Calculated properties

| Formula | Space group | Case | Theory | Remark | Result | measured |
|---|---|---|---|---|---|---|
| radium platinum bromide RaPtBr6 | R-3m | - | optB86b-vdW | - | formation energy per atom -1.3 eV atom⁻¹ | - |
| NiAs-type AlP | P63/mmc | - | MACE-MPA-0 (machine-learned potential) | - | V/N 16 Å³/atom | - |
| scandium aluminum oxide Sc3AlO | Pm-3m | - | r2SCAN+rVV10 | - | D(E) averaged from about 0.2 eV below to about 0.2 eV above EF 0.646 states/eV per atom; direction-averaged Drude plasma frequency 3.746 eV; product of resistivity and electron mean free path, averaged over directions 13.29 10⁻¹⁶ Ω m² | - |
| ordered K2Si0.5Ge0.5P2 | I222 | -1% uniaxial strain along [001] | r²SCAN | - | theoretical direct band gap 1.737 eV | - |
| intermetallic MgCu2Sn | Fm-3m | - | PBEsol | without LO-TO splitting | top zone-centre optical mode 236 cm⁻¹ | - |
| CaOCl | C2/m | - | rev-vdW-DF2 | - | theoretical direct band gap 2.954 eV | - |
| ordered Zr0.5Ti0.5B2 | Immm | - | LDA | - | D(E) averaged from about 0.2 eV below to about 0.2 eV above EF 0.114 states/eV per atom | - |
| β-InSe | P63/mmc | +2% uniaxial strain along [1-100] | rVV10 | - | elastic strain energy 1.846 meV/atom; longitudinal stress in uniaxial tension (+) or compression (−) 0.957 GPa | - |
| cesium magnesium zinc arsenide CsMgZn3As3 | Pmm2 | on the lattice of CsCdZn3As3 | PET-OMAD-S (machine-learned potential) | - | lowest Γ-point phonon frequency excluding acoustic modes (imaginary reported as negative) 44.42 cm⁻¹ | - |
| InAl3P4 | P-4m2 | at 0.5 GPa | PET-OMat-S+D3(BJ) (machine-learned potential) | - | mean κ_lat (T = 300 K) 27.90 W/mK; lattice thermal conductivity perpendicular to the c axis at 300 K 33.68 W/mK; c-axis component of the lattice thermal conductivity tensor at 300 K 16.33 W/mK; average lattice thermal conductivity of the isotopically pure crystal at 300 K 27.95 W/mK | - |
| ordered Al1.5Ga0.5SbBi | Fmm2 | -1% uniaxial strain along [010] | r²SCAN | - | lowest Γ-point phonon frequency excluding acoustic modes (imaginary reported as negative) 53.70 cm⁻¹ | - |
| cesium gold fluoride CsAuF5 | C2/m | - | PBEsol | - | ΘD (elastic) 164.4 K | - |
| C40 tungsten disilicide | - | +1% uniaxial strain along [1-100] | r²SCAN | - | V/N 13 Å³/atom | unstrained WSi2 (I4/mmm): volume = 13.48 Å³/atom (diffraction) |
| CsAcSeS | P2/m | - | PBEsol | - | mean clamped-ion dielectric constant 4.859; directionally averaged long-wavelength refractive index 2.204 | - |
| Ga5N3Sb2 | R3m | - | HLE17 | - | D(E) averaged from about 0.2 eV below to about 0.2 eV above EF 0.230 states/eV per atom | - |
| lutetium scandium sulfide LuSc2S3 | P-3m1 | - | PBEsol | - | elastic stiffness coefficient c33 151.0 GPa; elastic stiffness coefficient c44 93.51 GPa; direction-averaged Drude plasma frequency 6.463 eV; Drude ħω_p (ab-plane component) 6.487 eV; Drude plasma energy ħω_p along the c axis 6.414 eV; product of resistivity and electron mean free path, averaged over directions 9.498 10⁻¹⁶ Ω m² | - |
| Hf3ZrCN3 | Pm-3m | - | PBEsol | - | lowest Γ-point phonon frequency excluding acoustic modes (imaginary reported as negative) 152.5 cm⁻¹ | - |
| intermetallic Sc3PdGa2 | P4/mmm | - | MS2 | doubtful: it includes the strain energy of another functional's geometry | formation energy per atom -0.7 eV atom⁻¹ | - |
| lithium beryllium tin selenide Li2BeSnSe4 | I-4 | - | TM | doubtful | me* 0.34 m_e | - |
| CaPdCu4 | F-43m | on the lattice of CaPdAg4 | PBEsol | - | D(E) averaged from about 0.2 eV below to about 0.2 eV above EF 0.351 states/eV per atom | - |
| calcium magnesium telluride CaMgTe2 | R-3m | -2.4% biaxial strain in the (0001) plane | ωB97X | - | theoretical band gap 6.5 eV | - |
| intermetallic Ti3Pt4 | I4/mmm | - | BEEF-vdW | - | V/N 16 Å³/atom | - |
| barium lead oxide BaPb3O4 | I4mm | - | PBEsol | without LO-TO splitting | top zone-centre optical mode 449 cm⁻¹ | - |
| Sn3Pb3C4Ge2 | Cm | - | PET-MAD-S 1.6 (machine-learned potential) | - | formation energy per atom 0.9 eV atom⁻¹ | - |
| CaBa2Br6 | R-3m | - | rVV10 | - | lowest Γ-point phonon frequency excluding acoustic modes (imaginary reported as negative) 22.18 cm⁻¹ | - |
| Cd2AgSn | F-43m | - | r²SCAN | - | formation energy per atom 0.2 eV atom⁻¹ | - |
| intermetallic Ti2ZnAl3 | P6_3/mmc | - | r²SCAN | - | theoretical band gap 0.0 eV | - |
| CsClF2 | R-3m | - | r²SCAN | - | theoretical band gap 4.1 eV | - |
| LiGaSeS | I2_12_12_1 | -1.5% biaxial strain in the (001) plane | CHGNet 0.3.0 (machine-learned potential) | - | elastic strain energy 0.627 meV/atom; mean in-plane stress (negative in compression) -0.268 GPa | - |
| ordered Hg0.25Zn0.75Se0.25Te0.75 | Amm2 | - | HSE06 | - | formation energy per atom -0.5 eV atom⁻¹ | - |
| CaOF | C2/m | - | r²SCAN | doubtful | direction-averaged hole mass mh (harmonic mean) 7.571 m_e | - |
| Pb3GeSi6 | R3m | - | optB88-vdW | - | D(E) averaged from about 0.2 eV below to about 0.2 eV above EF 0.145 states/eV per atom | - |